* ReO3 in #182, niobium atom occupying a rhenium lattice site (NbRe), 16.7% Nb doping, +1.5% biaxial strain in the (0001) plane: GGA-PBEsol density of states within about 0.4 eV of the Fermi energy 0.251 states/eV per atom
* Cd2Zn3S4Se in #8, bromine atom occupying a sulfur lattice site (BrS) (site 4 of 4), on 1 of 12 sublattice sites: PET-OMat-S+D3(BJ) (machine-learned potential) energy of substitution 0.9 eV
* W2GeSi3 in Amm2, (010) surface, 6.9 Å film: DFT-LDA calculated band gap E_g 0.0 eV
* B20 NiSi in P213, (110) surface, 9.5 Å film: r²SCAN surface energy σ 1.0 J/m²
* Zr5CuSn3 in #193, neutral interstitial copper (Cu_i), 36-atom supercell: r²SCAN density of states within about 0.4 eV of the Fermi energy 0.651 states/eV per atom
* FeSi-type RhSn, (001)-oriented surface, 10.3 Å thick layer: GGA-PBEsol surface energy σ 1.2 J/m²
* Hf2TiCN2 in #44, neutral carbon-on-nitrogen antisite defect (CN) (site 2 of 2), 30-atom supercell: GGA-PBE density of states within about 0.4 eV of the Fermi energy 0.294 states/eV per atom
* TiSi3O8 in #12, neutral hydrogen interstitial defect (H_i), 36-atom supercell: r²SCAN calculated max. energy gap near E_F 2.268 eV, calculated E_LUMO − E_HOMO 0.000 eV
* 3R-Ta2CS2, bismuth atom occupying a sulfur lattice site (BiS), on 1 of 14 sublattice sites: PBE+D3(BJ) density of states within about 0.4 eV of the Fermi energy 0.265 states/eV per atom
* TaS2, nanosheet: revPBE work function Φ 5.0 eV
* ferroelectric NaNO2, (100)-oriented surface, 3.5 Å thick layer: r²SCAN calculated band gap E_g 3.2 eV; vs measured: bulk NaNO2 (Imm2): optical gap 3.22 eV (77 K, optical absorption onset)
* reidite (ZrSiO4), (001)-oriented surface, 5.2 Å thick layer: HSE06@PBE calculated direct band gap 6.266 eV
* MnAuZn2 in #123, (110)-oriented surface, 7.8 Å thick layer: GGA-PBEsol surface energy σ 1.5 J/m²
* B32 LiGa: GGA-PBEsol density of states within about 0.4 eV of the Fermi energy 0.202 states/eV per atom
* Pb2TeSe in #123: GFN1-xTB (tight binding) highest zone-center phonon frequency of the computed cell 115.5 cm^-1
* rock-salt ZrC, (001)-oriented surface, 7.1 Å thick layer: r²SCAN density of states within about 0.2 eV of the Fermi energy 0.150 states/eV per atom